DFT (r2SCAN) gives the rubidium mercury fluoride Rb2HgF4 (space group I4/mmm) a heat of formation of -2.38 eV per atom. DFT (r2SCAN) gives the beryllium thorium telluride Be2ThTe4 (space group Cccm) a heat of formation of -0.78 eV per atom. DFT (PBEsol) predicts that PdGa5 (space group I4/mcm) has a heat of formation of -0.27 eV per atom. r2SCAN+rVV10 gives MgMnBr5 (space group P1) a heat of formation of -1.21 eV per atom. r2SCAN+rVV10 gives BaC2O2N2 (space group R-3c) a heat of formation of -1.41 eV per atom. r2SCAN+rVV10 gives I1 In1 O4 (space group Cmcm) a heat of formation of -1.01 eV per atom. DFT (r2SCAN) predicts that the cesium gallium telluride Cs3GaTe3 (space group P6_3/m) has a heat of formation of -1.05 eV per atom. DFT (PBEsol) gives Zr2Nb3Al (space group P63/mmc) a heat of formation of -0.14 eV per atom. DFT (r2SCAN) predicts that YbAg8 intermetallic (space group I4/mmm) has a heat of formation of -0.06 eV per atom. rev-vdW-DF2 gives the lutetium rhodium chloride LuRhCl6 (space group P312) a heat of formation of -1.58 eV per atom. hybrid DFT (HSE06) gives Ca3PbS4 (space group Cmmm) a heat of formation of -1.87 eV per atom. DFT (PBEsol) gives Cl1 Cs1 F2 Pb1 (space group P4mm) a heat of formation of -2.18 eV per atom. r2SCAN+rVV10 predicts that Li3BN2 (space group C2/m) has a heat of formation of -0.96 eV per atom. As measured, Li3BN2 (P42/mnm) has a formation enthalpy of -534 kJ/mol (give or take 0.029). DFT (r2SCAN) predicts that the sodium lead chloride Na2PbCl6 (space group P312) has a heat of formation of -1.40 eV per atom. DFT (r2SCAN) predicts that the cesium ruthenium platinum phosphide CsRuPt3P2 (space group I4/mmm) has a heat of formation of -0.53 eV per atom. DFT (r2SCAN) predicts that the yttrium bismuth molybdenum oxide YBiMoO6 (space group Pca2_1) has a heat of formation of -2.46 eV per atom. DFT (r2SCAN) gives Pa3Ir (space group I-42m) a heat of formation of -0.45 eV per atom. DFT (PBEsol) predicts that LiMg2In2 intermetallic (space group Cmcm) has a heat of formation of -0.19 eV per atom. r2SCAN+rVV10 predicts that Cl2 F1 Rb1 (space group P4/mmm) has a heat of formation of -1.60 eV per atom. DFT (r2SCAN) gives F1 O2 Rb1 Te1 (space group P2_1/m) a heat of formation of -1.72 eV per atom. DFT (PBEsol) predicts that Ag2 Ba3 Ge2 Te1 (space group R-3m) has a heat of formation of -0.73 eV per atom. DFT (r2SCAN) gives Li3RhH4 (space group Pmmm) a heat of formation of -0.41 eV per atom. DFT (r2SCAN) predicts that K2ScInTe4 (space group P2/m) has a heat of formation of -1.12 eV per atom. r2SCAN+rVV10 predicts that CsPbCl3 (space group R-3c) has a heat of formation of -1.82 eV per atom.